formula & symmetry & case & functional & calculated minimum direct energy gap [eV] & experimental value \\
\hline
rorisite (CaFCl) & P4/nmm & under an applied pressure of 10 GPa & HSE06@PBE & 7.045 & - \\
boron arsenide & F-43m & in the BP lattice & HSE06@PBE & 4.340 & unstrained BAs (F-43m): smallest direct gap = 4.12 eV (298 K, ellipsometry) \\
GeSiN2O & Cc & - & PBE & 3.660 & - \\
In3AlP4 & Cm & uniaxial [001] strain of -2.4% & PBE+D3 & 1.067 & In3AlP4 (alloy, P63mc): band gap = 2.05 eV (nanostructure, 300 K, cathodoluminescence) \\